At the PBE level, a β-germanium nitride(0001) slab (P63/m, no. 176) (7.8-Å-thick slab) shows an electron affinity of 5.31 eV.

At the r²SCAN level, Ga substituting for Si (Ga_Si) (next to 1 Mo, 5 Si and 4 W) in ordered W0.75Mo0.25Si2 (Cmmm, no. 65) (1 of 24 replaced) shows a substitution energy of 0.53 eV.

According to HSE06, a Sn4GeSeTe4(11-20) slab (R3m, no. 160) (8.8-Å-thick slab) has an electron affinity of 3.86 eV.

In experiments on undoped WMoS4 (alloy, P63/mmc), the band gap is 1.4 eV (photoluminescence at ambient conditions). At the GFN1-xTB (tight binding) level, a neutral F interstitial in WMoS4 (P-6m2) (24-atom cell) (remark: doubtful: it relaxed to a cell whose proportions differ from the given one's by over 8%) shows a calculated widest gap near the Fermi level of 1.185 eV and a calculated gap between filled and empty levels of 0.000 eV.

As measured, bulk TlI (Cmcm) has a band gap of 2.79 eV. According to HSE06@PBE, the (110) surface of CsCl-type TlI (Pm-3m) (5.9 Å film) has a calculated smallest direct gap of 3.014 eV.

According to HSE06@PBE, Al2Si2O7 (C2/c, no. 15) has a calculated smallest direct gap of 7.113 eV.

According to PBEsol, a PtLaGe(110) slab (I41md, no. 109) (6.1-Å-thick slab) has a density of states within about 0.2 eV of the Fermi level of 0.708 states/eV per atom.

At the rVV10 level, Sn substituting for Al (Sn_Al) in Ge2SbAlTe5 (P3m1, no. 156) (1 of 4 replaced) shows a substitution energy of 0.30 eV.

At the GFN1-xTB (tight binding) level, ordered Sn0.125Si0.875 (P-43m, no. 215) shows a transverse speed of sound in a polycrystal of 3.726 km/s and an elastic Debye temperature of 435.9 K.

According to PBEsol, neutral C in an interstitial position (C_i) in Ir (iridium) (supercell size: 27 atoms, reference: pure elements) has a formation energy of 2.69 eV.

In experiments on the (0001) surface of Zn (P63/mmc), the surface energy is 0.4 J/m² (single crystal, (0001) face, 298 K, approximate value, cleavage). At the PBE level, the (0001) surface of hcp Zn (P63/mmc) (10.2 Å film) shows a surface energy of 0.30 J/m2.

At the PBEsol level, a neutral Hf vacancy (V_Hf) in ordered Hf0.25Ti0.75N (Pmmm, no. 47) (32-atom supercell) shows a density of states within about 0.4 eV of the Fermi level of 0.386 states/eV per atom.

According to r²SCAN+D3(BJ)-ATM, the (100) face of CuGaS2 (copper gallium sulfide) (Pmn21, no. 31) (3.8-Å-thick slab) has an electron affinity of 3.93 eV.

At the LDA level, P substituting for Te (site 1 of 3) in TiMoSeTe3 (P3m1) (1 in 12) shows a density of states within about 0.4 eV of the Fermi level of 0.440 states/eV per atom.

According to LDA, a free-standing 2D crystal of BiSbS3 (Cm, no. 8) (1 monolayer) has an electron effective mass of 0.26 m_e.

At the PBEsol level, Hf3ZrNb4N8 (P-6m2) shows a density of states within about 0.4 eV of the Fermi level of 0.355 states/eV per atom and an energy of mixing from ZrNbN2 and HfNbN2 in the P3m1 structure of 0.260 meV/atom.

At the r²SCAN level, the (100) surface of Sc2Ni2Sn (P4/mbm) (10.5 Å film) shows a density of states within about 0.2 eV of the Fermi level of 0.504 states/eV per atom.

At the r²SCAN level, an ordered Ta0.5Nb0.5C(110) slab (P4/mmm, no. 123) (8.9-Å-thick slab) (remark: doubtful: it includes the strain energy of another functional's geometry) shows a surface energy of 1.54 J/m2.

According to PBE, a CdPbSTe(11-20) slab (R3m, no. 160) (6.4-Å-thick slab) has an ionization potential of 5.05 eV.

At the PBEsol level, an ordered Zr0.5Ti0.5Si2(010) slab (Amm2, no. 38) (3.6-Å-thick slab) shows a work function of 4.35 eV.

At the SevenNet-l3i5 (machine-learned potential) level, the (010) surface of Y2ScInN4 (C2/m) (5.0 Å film) shows a surface energy of 2.07 J/m2.

When undoped AlH3 (R-3c) is measured, the optical gap is 3.72 eV (powder, UV-vis diffuse reflectance absorption edge). According to WC, Sn substituting for Al (Sn_Al) in alpha-alane (aluminum hydride) (-1.6% biaxial strain in the (0001) plane, 1/16 doping) has a calculated widest gap near the Fermi level of 1.371 eV and a calculated gap between filled and empty levels of 0.000 eV.

At the PBEsol level, P substituting for C (P_C) (next to 3 Nb and 3 W) in WNbC2 (P-6m2, no. 187) (1 of 16 replaced) shows a density of states within about 0.4 eV of the Fermi level of 0.364 states/eV per atom.

Experimentally, bulk ZnSe (wurtzite, P63mc) has a band gap of 2.8 eV (0 K, direct). At the LDA level, a hexagonal zinc selenide(11-20) slab (6.1-Å-thick slab) shows a calculated smallest direct gap of 2.334 eV.

At the AM05 level, K2ReI6 (Fm-3m) shows a largest spin moment on one atom of 2.302 μB.

At the PBE+D3(BJ) level, Br substituting for Se (Br_Se) in MoSeTe (P-6m2, no. 187) (1 of 8 replaced) shows a calculated widest gap near the Fermi level of 0.355 eV and a calculated gap between filled and empty levels of 0.000 eV.

At the rev-vdW-DF2 level, Sc2Ge2Te5 (P-3m1, no. 164) shows a shear modulus (Hill average) of 22.01 GPa, a Young's modulus (Hill average) of 54.50 GPa, an elastic constant C11 of 77.40 GPa and an elastic constant C12 of 18.79 GPa.

At the LDA level, Sn3C2Ge (I-4m2) shows a density of states within about 0.4 eV of the Fermi level of 0.326 states/eV per atom.

At the PBE level, a neutral Se-on-Te antisite (3-fold site) in a sheet of Sc4Se3Te3 (20-atom cell) shows an ionization potential of 5.64 eV.

According to PET-MAD-S 1.6 (machine-learned potential), a neutral Si vacancy (V_Si) (site 2 of 4) in TaTiSi4 (Amm2, no. 38) (supercell size: 30 atoms, reference: pure elements) has a formation energy of -0.02 eV.

At the HSE06@PBE level, an AlIn2As3(11-20) slab (P3m1, no. 156) (8.4-Å-thick slab) shows an electron affinity of 3.70 eV.

At the PBE+D3 level, Ag2NaKSe2 (Cm, no. 8) (remark: doubtful: it includes the strain energy of another functional's geometry) shows a formation energy of -0.62 eV/atom.